According to DSH, the Va_Cd× defect (next to 4 S) in Cd6S4SeTe in R3, #146 (24-atom simulation cell) has a calculated widest gap near the Fermi level of 1.726 eV and a calculated gap between filled and empty levels of 0.000 eV.
According to HISS, the As_Se defect in K2PbSSe in P-1, #2 (site fraction 1/6) has a calculated widest gap near the Fermi level of 0.793 eV, a calculated gap between filled and empty levels of 0.778 eV, a net spin moment of the cell of 1 μB and a largest spin moment on one atom of 0.461 μB.
At the HSE06 level, the N_Se defect (next to 1 Sb and 2 Y) in K2YSbSe4 in P2/m, #10 (site fraction 1/16) (remark: doubtful: the cells may differ in a second way, such as a distortion that only some of them made, so their differences needn't come from the stated change) shows a calculated widest gap near the Fermi level of 2.072 eV.
According to r²SCAN+rVV10, the Va_Zn× defect (site 1 of 2) in Cd2HgZn2S5 in Cm, #8 (30-atom simulation cell) (remark: doubtful: the moment doesn't fit the electron count, so bands are partly filled on this k-mesh) has a calculated widest gap near the Fermi level of 1.389 eV and a calculated gap between filled and empty levels of 0.000 eV.
According to DD-r²SCANH, KGdTe2 in R-3m, #166 (remark: doubtful: the k-points may have missed a band edge, or a crossing of bands) has a calculated widest gap near the Fermi level of 2.679 eV and a calculated gap between filled and empty levels of 2.679 eV.
According to HSE06, the Mg_Ca× defect in CaMg2PBi in P3m1, #156 (45-atom simulation cell) has a calculated widest gap near the Fermi level of 0.921 eV and a calculated gap between filled and empty levels of 0.921 eV.
According to HSE06, the Sb_Ca defect in LiCa4B3N6 in Im-3m, #229 (12.5% Sb doping) (remark: doubtful: the moment doesn't fit the electron count, so bands are partly filled on this k-mesh) has a calculated widest gap near the Fermi level of 2.772 eV, a calculated gap between filled and empty levels of 0.000 eV, a net spin moment of the cell of 0.500 μB and a largest spin moment on one atom of 0.159 μB.
According to r²SCAN+D3(BJ), a neutral Si vacancy in ZrSiC2 in P3m1 (36-atom cell) has a calculated widest gap near the Fermi level of 0.931 eV and a calculated gap between filled and empty levels of 0.000 eV.
At the HSE06+D3 level, C substituting for N (site 3 of 3) in CaB2N3H13 in P21/c (1 in 12) shows a calculated widest gap near the Fermi level of 3.517 eV, a calculated gap between filled and empty levels of 3.517 eV and a net spin moment of the cell of 1 μB.
According to r²SCANh, the Va_In× defect (site 3 of 5) in In5NP2As2 in Cm, #8 (30-atom simulation cell) has a calculated widest gap near the Fermi level of 0.258 eV and a calculated gap between filled and empty levels of 0.000 eV.
In the lab, undoped AgAlO2 (3-layer polytype, R-3m) shows a band gap of 3.2 eV (powder, diffuse reflectance). According to HSE06, Ge substituting for Ag in delafossite AgAlO2 in R-3m (25% Ge) has a calculated widest gap near the Fermi level of 1.050 eV and a calculated gap between filled and empty levels of 0.000 eV.
At the HSE06 level, a neutral Se vacancy (next to 6 Pb) in Pb2CdSe3 in P-3m1 (24-atom cell) shows a calculated widest gap near the Fermi level of 0.539 eV and a calculated gap between filled and empty levels of 0.539 eV.
According to r²SCAN0, the S_O defect in cubic double perovskite strontium aluminum tantalate (8.33% S doping) has a calculated widest gap near the Fermi level of 4.966 eV and a calculated gap between filled and empty levels of 4.966 eV.
According to r2SCAN, the O_i× defect in Ti3GeO8 in P-4m2, #115 (48-atom simulation cell) has a calculated widest gap near the Fermi level of 2.679 eV and a calculated gap between filled and empty levels of 2.679 eV.
At the sX-LDA level, the Sb_Si defect in CuGaSiO4 in I212121, #24 (site fraction 1/4) (remark: doubtful) shows a calculated widest gap near the Fermi level of 2.597 eV.
At the PBE0 level, K4HClBr2 in P2/m, #10 shows a calculated widest gap near the Fermi level of 5.577 eV and a calculated gap between filled and empty levels of 5.577 eV.